First-principles data

With r2SCAN+U+rVV10, we obtain for VF3 [R-3c] a volume of 12.0 Å³/atom. Measurements on it find a volume of 12.95 Å³/atom (diffraction).

With r2SCAN, we obtain for AgCdF4Na3O [P4mm] an energy of formation of -2.23 eV/atom.

With HSE06, we obtain for Au2Cs4O [I4/mmm] a computed band gap of 1.27 eV.

Calculations on SSeV [P63mc] with r2SCAN+rVV10 (remark: the magnetic order is undecided) yield a largest atomic moment of 0.95 μB, a magnetisation of 0.00 T and a lead of parallel spins over the best other order of -1 meV per magnetic atom.

Calculations on Eu2KLi4Sb4 [Immm] with r2SCAN yield a volume of 26.1 Å³/atom.

With r2SCAN+D4, we obtain for N2O5S3 [Cm] a volume of 16.6 Å³/atom.

Calculations on Fe3LiO6 [P-31m] with r2SCAN+U (remark: the magnetic order is undecided) yield a largest atomic moment of 3.99 μB, a magnetisation of 0.00 T and a lead of parallel spins over the best other order of -37 meV per magnetic atom.

Calculations on CdCl5Cs2K [Ima2] with PET-MAD, harmonic (on a structure that the potential relaxed and DFT didn't) yield a lowest optical phonon at Γ (negative if imaginary) by a learned potential of 42 cm⁻¹, a highest phonon at Γ without the LO shift by a learned potential of 291 cm⁻¹, a lowest phonon among the waves that double the cell (negative if imaginary) by a learned potential of -38 cm⁻¹, a most imaginary phonon (negative, or 0 if there is none) by a learned potential of -38 cm⁻¹ and a top of the phonon spectrum by a learned potential of 291 cm⁻¹.

Calculations on Mg3Mn3S8V2 [P-3m1] with r2SCAN yield a largest atomic moment of 4.33 μB, a magnetisation of 0.00 T and a lead of parallel spins over the best other order of -124.9 meV per magnetic atom.

With r2SCAN+rVV10, we obtain for IK3P2Pd [P21/m] (gap: HSE06, wavelength: 589, thickness: 500) a computed Kane energy of the transition across the least direct gap of 0.00 eV.

With r2SCAN+U, we obtain for Na2O6TcU [P21/c] a largest atomic moment of 1.60 μB, a magnetisation of 0.00 T and a lead of parallel spins over the best other order of -29 meV per magnetic atom.

With r2SCAN, we obtain for Rb2WNF5 [I4mm] a net moment of 0.00 μB/atom.

With r2SCAN, we obtain for AlB2Cr3 [Pmm2] (no spin) a bulk modulus of 231 GPa.

Calculations on ordered TlI0.75Br0.25 [Im-3m] with r2SCAN+rVV10 yield a net moment of 0.00 μB/atom.

With r2SCAN+rVV10, we obtain for ClF3O [I-4] a volume of 14.6 Å³/atom.

Calculations on Cu2(AsO4)Cl [P21/m] with r2SCAN yield a computed band gap of 0.78 eV.